FeRe2CSn (space group P4/mmm)
functional: DFT (PBE)
remark: not the ground state
volume: 13.5 Å³/atom

Ce2SbO2 (space group I4/mmm)
functional: DFT (PBEsol)
volume: 19.5 Å³/atom
experiment: volume = 22.05 Å³/atom (diffraction)